1. pyrite CuS₂: DFT-LDA volume per atom 15.2 Å^3/atom [experimental value: volume 16.17 Å³/atom (diffraction)]
2. rhombohedral MgPb (R3̄m): PET-OMat-S (machine-learned potential) volume per atom 26.9 Å^3/atom
3. SnGe3Te4 (Cm): DFT (PBEsol) volume per atom 27.2 Å^3/atom
4. monoclinic ordered Cd₀.₇₅Hg₀.₂₅Se (Pm): PET-MAD-S 1.6+D3(BJ) (machine-learned potential) volume per atom 28.6 Å^3/atom
5. Cr2SbTe (P-6m2): DFT (PBEsol) volume per atom 20.1 Å^3/atom
6. orthorhombic Sb₂Se₃ (Pnma): PET-OMat-S+D3(BJ) (machine-learned potential) volume per atom 26.4 Å^3/atom [experimental value: volume 27.09 Å³/atom (diffraction)]
7. CsRb3I2Br2 (I4/mmm): vdW-DF volume per atom 48.7 Å^3/atom
8. tetragonal PtNiSi₂ (P4mm): PET-OMat-S (machine-learned potential) volume per atom 13.3 Å^3/atom
9. monoclinic ordered Ta₀.₅Nb₀.₅C (C2/m): DFT (PBE) volume per atom 11.2 Å^3/atom
10. tetragonal ordered Zr₀.₇₅Ti₀.₂₅O₂ (I4̄2m): r2SCAN+rVV10 volume per atom 11.0 Å^3/atom
11. orthorhombic InGaS₂Te (Imm2): SevenNet-0 (machine-learned potential) volume per atom 30.6 Å^3/atom
12. In4GaAs5 (Cm): DFT (PBEsol) volume per atom 27.2 Å^3/atom
13. B1 TiC: SevenNet-0 (machine-learned potential) volume per atom 10.2 Å^3/atom [experimental value: volume 10.13 Å³/atom (diffraction)]
14. orthorhombic Ta₂NbN₃ (Ima2): MACE-MPA-0 (machine-learned potential) volume per atom 11.4 Å^3/atom
15. orthorhombic ordered Hf₀.₈Zr₀.₂N (Immm): MACE-MPA-0 (machine-learned potential) volume per atom 11.8 Å^3/atom
16. tetragonal ordered SrZr₀.₅Ti₀.₅O₃ (I4/m): SevenNet-0+D3(BJ) (machine-learned potential) volume per atom 13.0 Å^3/atom
17. orthorhombic Sr₂HfSnO₆ (Pmna): DFT (PBE) volume per atom 14.0 Å^3/atom
18. orthorhombic ordered Ba₀.₅Sr₀.₅Zr₀.₅Ti₀.₅O₃ (Pmm2): vdW-DF-C09 volume per atom 13.4 Å^3/atom
19. rhombohedral ordered InAl₀.₂₅Ga₀.₇₅O₃ (R3): MACE-MPA-0 (machine-learned potential) volume per atom 11.4 Å^3/atom
20. monoclinic Ta₄NbMoC₆ (Cm): PET-MAD-S 1.6 (machine-learned potential) volume per atom 11.0 Å^3/atom
21. tetragonal ordered W₀.₅Mo₀.₅O₃ (P4cc): DFT (PBEsol) volume per atom 13.5 Å^3/atom
22. rhombohedral ordered Hg₀.₅Zn₀.₅Se₀.₅Te₀.₅ (R3m): DFT (PBEsol) volume per atom 28.2 Å^3/atom
23. ilmenite-type ZnSnO₃: DFT (PBEsol) volume per atom 11.5 Å^3/atom
24. In2Ga3As4Sb (R3m): r2SCAN meta-GGA volume per atom 26.3 Å^3/atom
25. CdSn3O4 (Amm2): DFT-LDA volume per atom 16.4 Å^3/atom
26. monoclinic ZrBr₄ (P2/c): DFT-LDA volume per atom 29.6 Å^3/atom
27. In3Sb3SeTe4S4 (Cm): PBE+D3 volume per atom 27.9 Å^3/atom
28. rhombohedral NiTiCl₆ (R3): MACE-MPA-0+D3(BJ) (machine-learned potential) volume per atom 22.9 Å^3/atom
29. TaS4 (P4/mcc): r2SCAN meta-GGA volume per atom 18.9 Å^3/atom
30. hexagonal WN (P6̄m2): MACE-MPA-0 (machine-learned potential) volume per atom 9.8 Å^3/atom [experimental value: volume 10.23 Å³/atom (diffraction)]
31. trigonal ordered Sn₀.₇₅Ge₀.₂₅Sb (P3̄m1): DFT (PBE) volume per atom 28.7 Å^3/atom
32. Y3Sc3FeP2 (Amm2): DFT-LDA volume per atom 19.6 Å^3/atom